crystal, space group, system, functional, remark, result, measured
Sr₃Ir₂Ge₂, "Pbcm, no. 57", 193Ir Mössbauer spectroscopy, r²SCAN, -, isomer shift at Ir nuclei with respect to a metallic Ir absorber 0.55 mm/s, -
Pd₅PtSn₄, "Immm, no. 71", -, r²SCAN, -, total DOS at the Fermi energy calculated with SOC 0.28 per eV per atom, -
Ti₃Sn₇O₂₀, "Cmmm, no. 65", -, r²SCAN, -, average QTAIM charge of Ti 2.41 e; average QTAIM charge of Sn 2.62 e; average QTAIM charge of O -1.28 e, -
C₁₀H₁₆Cl₄CoN₆O₂, "C2/c, no. 15", -, r2SCAN+rVV10, -, N 2p electron count per atom (filled states) 3.2; centroid of the occupied N 2p PDOS (E_VBM = 0) -6.61 eV; H 1s electron count per atom (filled states) 0.5; centroid of the occupied H 1s PDOS (E_VBM = 0) -7.09 eV; Cl 3p electron count per atom (filled states) 5.6; centroid of the occupied Cl 3p PDOS (E_VBM = 0) -2.67 eV, -
C18H15NO3, P-1, -, r2SCAN+rVV10, -, shortest C–H distance 1.08 Å; shortest C–O distance 1.23 Å; shortest C–N distance 1.33 Å; nearest-neighbour C–C distance 1.38 Å, -
YNi4In, F-43m, -, r²SCAN, -, imaginary dielectric function ε2 (interband only) at 3 eV 9.4; imaginary dielectric function ε2 (interband only) at 5 eV 9.8, -
copper germanate (CuGeO₃), "P-1, no. 2", -, HSE06, -, calculated band-gap energy 3.9 eV, "CuGeO3 (orthorhombic chain germanate, Pmma): band gap 3.5 eV (optical absorption)"
TiCu2Au2, C2/m, -, r²SCAN, -, atomic volume 15 A^3/atom, -
PdRh₂Te₂, "Ibam, no. 72", -, r²SCAN, -, imaginary dielectric function ε2 (interband only) at 3 eV 12; imaginary dielectric function ε2 (interband only) at 5 eV 6.4, -
NiZrTeO₆, "P-31c, no. 163", -, r2SCAN+U, -, effective mass of electrons 0.64 m_0, -
CsZn₂UCl₈, "R-3, no. 148", -, r2SCAN+U, -, m(U) 2.73 μ_B, -
Ca2AuAl3, P63/mmc, -, r²SCAN, -, bulk modulus 72 GPa, -
silicon (Si), "C2/m, no. 12", -, r²SCAN, -, 11 component of the elastic stiffness tensor in Voigt notation 150 GPa; 12 component of the elastic stiffness tensor in Voigt notation 36.6 GPa; 13 component of the elastic stiffness tensor in Voigt notation 58.8 GPa; 22 component of the elastic stiffness tensor in Voigt notation 181 GPa; 23 component of the elastic stiffness tensor in Voigt notation 48.6 GPa; 33 component of the elastic stiffness tensor in Voigt notation 179 GPa, -
KGeWO₅, "C2/c, no. 15", -, r2SCAN+U, -, average QTAIM charge of K 0.86 e; average QTAIM charge of Ge 2.48 e; average QTAIM charge of W 2.96 e; average QTAIM charge of O -1.26 e, -
NpIn₇, "Fm-3m, no. 225", -, r²SCAN, -, Np 6d electron count per atom (filled states) 2.7; occupied Np 6d band center relative to the Fermi level -2.40 eV; Np 5f electron count per atom (filled states) 4.1; occupied Np 5f band center relative to the Fermi level -1.32 eV; In 5s electron count per atom (filled states) 1.2; occupied In 5s band center relative to the Fermi level -4.82 eV, -
ErLu₂N₃, "P-3m1, no. 164", -, r²SCAN, 4f levels left out, E_hull 2 meV per atom; crystallographic density Dx 11.45 g/cm3, -
La₂ON, "P-3m1, no. 164", -, r²SCAN, -, CIELAB lightness L* 52; CIELAB red-green coordinate a* 2; b* 1; chroma (C*ab) 2, -
V₃Si₂, "P4/mbm, no. 127", -, r²SCAN, -, net magnetization 0.2 μ_B/atom, -
Ag₃Zn₂F₈, "C2/m, no. 12", -, r2SCAN shifted to the HSE06 gap, -, RI (long-wavelength limit) 2.37; optical dielectric constant 5.60; n at 589 nm 1.59; birefringence in the long-wavelength limit 1.518; Δn at 589 nm 0.422; threshold energy for direct absorption of 1 per micrometer 0.77 eV, -
Ag2ICl4, C2/m, -, r2SCAN+rVV10, -, atomic volume 28 A^3/atom, -
C₁₈H₁₃NO, "C2/c, no. 15", -, r2SCAN+rVV10, -, rigidity modulus 4.2 GPa; Young's modulus E 11.3 GPa; Poisson's ratio 0.34; crystallographic density Dx 1.41 g/cm3; bulk modulus under hydrostatic loading 11.6 GPa; universal anisotropic index 6.9, -
Mg₂Pt₄In₃, "Cmce, no. 64", -, r²SCAN, -, ΔHf -0.6 eV atom⁻¹, -
K₂PuO₂F₄, "C2/m, no. 12", -, r²SCAN, -, net magnetization 0.2 μ_B/atom, -
Mg₂Rh₄GaSi, "P4/mmm, no. 123", -, r²SCAN, -, "ħω_p (intraband, unscreened) 4.76 eV; smallest principal Drude plasma energy ħω_p 4.69 eV; lowest plasmon energy 19.18 eV; solar energy absorption of an opaque layer 46 %; visible transmittance T_vis at a film thickness of 10 nm 27 %; bandwidth of hyperbolic dispersion 0.00 eV", -
Cs₂SrPbCl₆, "Fm-3m, no. 225", -, r2SCAN+rVV10, -, average QTAIM atomic volume of Cs 43.7 Å3; average QTAIM atomic volume of Sr 17.7 Å3; average QTAIM atomic volume of Pb 22.7 Å3; average QTAIM atomic volume of Cl 37.5 Å3, -
Y2AlB2, Cmmm, -, r²SCAN, -, reflectivity for light of wavelength 450 nm 47 %; reflectivity for light of wavelength 550 nm 45 %; reflectivity for light of wavelength 633 nm 43 %; reflectivity for light of wavelength 650 nm 42 %, -
Ca₂ZnIn, "P4/mmm, no. 123", -, r²SCAN, -, plasma energy ħω_p 5.58 eV; rms Fermi velocity ⟨v_F²⟩^(1/2) 7.77 ×10⁵ m/s; ρ·λ 13.5 ×10⁻¹⁶ Ω m²; minimum plasma energy ħω_p 4.42 eV; Drude plasma energy (maximum over directions) 6.08 eV; resistivity scaling figure of merit ρλ for the best axis 11.8 ×10⁻¹⁶ Ω m², -
TlHgUCl6, P-31c, -, r2SCAN+rVV10, -, calculated direct gap Eg^dir 0.85 eV; calculated band-gap energy (incl. SOC) 0.67 eV, -
ScNi₂Al, "P6₃/mmc, no. 194", -, r²SCAN, -, wavelength of the reflectance dip 410 nm; reflectivity at the dip wavelength 38 %, -
LaTiTa₃O₁₁, "C2, no. 5", -, r²SCAN, -, cohesive energy including spin-orbit coupling 7.21 eV atom⁻¹, -
potassium tetrafluoroferrate(III) (KFeF₄), "Pnma, no. 62", -, r2SCAN+U, -, average QTAIM atomic volume of K 19.2 Å3; average QTAIM atomic volume of Fe 7.2 Å3; average QTAIM atomic volume of F 15.3 Å3, -
ScTi₂Co₂, "P4/mbm, no. 127", -, r²SCAN, -, imaginary dielectric function ε2 (interband only) at 3 eV 20; imaginary dielectric function ε2 (interband only) at 5 eV 7.9, -